Q: What does HSE06 give for CsCl-type RbH?
A: The calculated Eg (direct) is 4.34 eV.
When RbH (Fm-3m) is measured, the optical gap is 4.91 eV (at an unstated temperature, by optical transmission).